Simulation summary

| crystal | space group | case | method | remark | V/N [Å^3/atom] | experiment |
|---|---|---|---|---|---|---|
| Sn2Ge9C | No. 156 | - | SevenNet-0 (machine-learned potential) | doubtful: it relaxed to a cell whose proportions differ from the given one's by over 8% | 23 | - |
| CaBe2As2 | No. 164 | - | LDA | - | 17 | - |
| BZO (BaZrO3) | No. 74 | - | r2SCAN | - | 15 | BaZrO3 (Pm-3m): volume = 14.73 Å³/atom (diffraction) |
| lithium niobate-type zinc metagermanate | - | - | rigid-ion Morse (force field) | - | 9 | - |
| GeSn6C | No. 156 | +1.2% isotropic strain within the (0001) plane | PBEsol | - | 29 | - |
| ordered Zn0.25Hg0.75Te | No. 38 | - | HSE06 | - | 36 | - |
| WPtCu | No. 129 | - | r2SCAN | - | 14 | - |
| BaCdSn | No. 44 | - | rev-vdW-DF2 | - | 33 | - |
| ZrSe2 | Cmc21 | - | r2SCAN+rVV10 | - | 26 | - |
| 15R-silicon carbide | No. 160 | -0.8% isotropic strain within the (11-20) plane | MACE-MPA-0 (machine-learned potential) | - | 10 | unstrained SiC (P3m1): volume = 10.35 Å³/atom (diffraction) |
| SnH | No. 166 | - | HSE06+D3 | doubtful: it relaxed to a cell whose proportions differ from the given one's by over 8% | 21 | - |
| Heusler TaRu2Al | No. 225 | - | PBEsol | - | 14 | - |
| HgZn2CdSSe3 | Cm | +1.5% biaxial strain in the (001) plane | PET-OMat-S (machine-learned potential) | - | 26 | - |
| chromium monogermanide (CrGe) | No. 198 | +1.5% isotropic strain within the (001) plane | MACE-MPA-0 (machine-learned potential) | - | 14 | - |
| ordered Cd0.2Zn0.8Se0.4Te0.6 | No. 160 | - | r2SCAN+D4 | - | 27 | - |
| TlIn3Br4 | Cmmm | - | MACE-MPA-0 (machine-learned potential) | - | 39 | - |
| Pt2CuAl | I4/mmm | - | PET-OMat-S (machine-learned potential) | - | 14 | - |
| Hf2SiAsTe2 | No. 115 | - | rVV10 | - | 24 | - |
| V2AuC | R-3m | - | PBEsol | - | 12 | - |
| perovskite strontium ferrate(IV) | - | - | SCAN+rVV10 | - | 11 | - |
| Mg6SSe2Te3 | No. 6 | - | MACE-MPA-0 (machine-learned potential) | - | 30 | - |
| lithium tetraselenophosphate (Li3PSe4) | No. 31 | at p = 6 GPa | r2SCAN | doubtful: two programs disagree under PBEsol | 20 | - |
| Na2AgAsS4 | I-4 | - | MACE-MPA-0 (machine-learned potential) | - | 24 | - |
| NdFeSi3 | No. 107 | - | PBEsol | - | 16 | - |